Simulation summary

Crystal, Symmetry, System, Functional, Result, measured
Pb3Zr2TiO9, Cm, +1.5% uniaxial strain along [001], DFT-PBEsol, theoretical lowest direct band-gap energy E_dir 2.805 eV, -
MnFe2Si, R-3m, -0.75% biaxial strain in the (11-20) plane, MACE-MPA-0 (machine-learned potential), volume per atom 10.7 Å^3/atom, unstrained MnFe2Si (Fm-3m): volume 10.92 Å³/atom (diffraction)